Computed values

18R-ZnS (R3m)
functional: DFT-r2SCAN
volume: 19.5 Å^3/atom
lab value: ZnS (P63mc): volume 19.81 Å³/atom (diffraction)

Be2CdTe3 (I4/mmm)
functional: DFT-r2SCAN
volume: 23.0 Å^3/atom